Calculated properties

Na$_2$TaNbO$_6$ (#146) was studied in GGA-PBE, where its lattice parameter a equals 5.544 Å and its unit-cell edge length c equals 13.82 Å.
Experimentally, WMoS2Se2 (alloy, P63/mmc) has an optical gap of 1.74 eV (nanostructure, UV-Vis absorbance). WMoS$_2$Se$_2$ (#8) was studied in DFT-LDA, where its calculated direct gap E$_g$,dir equals 1.342 eV.
Within GGA-PBEsol, a neutral P interstitial in NiP3 (Im-3) (32-atom cell, Ni-rich) is found to have an energy of formation of 2.29 eV.
GeCSi$_6$ (010) (#8) (film thickness 3.7 Å) was studied in DFT-LDA, where its CBM depth below vacuum equals 4.44 eV.
The (010) surface of Ge2Sc2Se2Te3 (Cm) (5.7 Å film) was studied in HSE, where its IP equals 5.12 eV.
A neutral Sb vacancy in CoSb3 (Im-3) (32-atom cell) was studied in GGA-PBEsol, where its net spin magnetisation per cell equals 1 μB and its largest atomic spin magnetic moment equals 0.458 μB.
Neutral Te$_\text{i}$ in trigonal tellurium (#152) (27-site supercell, all Δμ = 0 relative to the elemental phases) was studied in PBE+D3(BJ) (remark: doubtful), where its energy of formation equals 2.19 eV.
Within MACE-MPA-0 (machine-learned potential), Ti$_3$CN$_2$ (#71) is found to have an E$_f$ of -1.52 eV per atom.